Calculations on alpha-lithium aluminate (-2.4% biaxial strain in the (0001) plane) with DFT-PBEsol yield a calculated minimum vertical band gap of 6.934 eV. Calculations on Y3AlO6 [Cm, monoclinic] with revPBE yield a calculated minimum vertical band gap of 3.685 eV. In experiments on SnO2 (P42/mnm), the band gap is 3.5 eV (n-type electrode). With DFT-HSE06, we obtain for tin dioxide [Fd-3m, cubic] a calculated minimum vertical band gap of 3.672 eV. With GW (G0W0 from PBE), we obtain for ScInN2 [R-3m, rhombohedral] (-3.6% biaxial strain in the (0001) plane) a calculated minimum vertical band gap of 3.559 eV. Calculations on Ge4SSe7 [C2, monoclinic] (+0.5% biaxial strain in the (010) plane) with DFT-r2SCAN yield a calculated minimum vertical band gap of 2.309 eV. Experiment gives Al0.5In0.5P (alloy, F-43m) a smallest direct gap of 2.69 eV (film, 5 K). With DFT (LDA), we obtain for CuPt-type InAlP2 (+2.25% uniaxial strain along [11-20]) a calculated minimum vertical band gap of 1.105 eV. Calculations on Li2TaNbS6 [R3, rhombohedral] (+2% biaxial strain in the (0001) plane) with DFT-PBE yield a calculated minimum vertical band gap of 1.024 eV. With DFT-PBE, we obtain for SnGe2SiO8 [Immm] (+4.5% uniaxial strain along [001]) a calculated minimum vertical band gap of 1.888 eV. Measurements on GaAl2N3 (alloy, P63mc) find a band gap of 4.87 eV (film, optical transmittance and reflectance). With DFT-HSE06, we obtain for GaAl2N3 [P6_3mc, hexagonal] a calculated minimum vertical band gap of 4.529 eV. Experimentally, CdP2 (P43212) has a band gap of 2.02 eV (single crystal, 293 K). Calculations on cadmium diphosphide [P2_1/c, monoclinic] with DFT-HSE06 yield a calculated minimum vertical band gap of 1.238 eV. With DFT (LDA), we obtain for RbMg4ScAs4 [P2/m, monoclinic] (+3% biaxial strain in the (001) plane) a calculated minimum vertical band gap of 0.402 eV. With DFT-HSE06, we obtain for Mn2TiSnO6 [R3, rhombohedral] (on the lattice of Mn2ZrSnO6) a calculated minimum vertical band gap of 2.868 eV and a maximum local spin moment of 4.571 μ_B. Calculations on BaPbHf2O6 [P4/mmm, tetragonal] with DFT-r2SCAN yield a calculated minimum vertical band gap of 3.865 eV. With HSE06@PBE, we obtain for PbSi2N4 [P2_1/m, monoclinic] a calculated minimum vertical band gap of 2.276 eV. Calculations on InBN2 [R3m, rhombohedral] (at 1 GPa) with HSE06@PBE yield a calculated minimum vertical band gap of 1.903 eV. With DFT-HSE06, we obtain for PZT 50/50 [I4mm, tetragonal] a calculated minimum vertical band gap of 3.823 eV.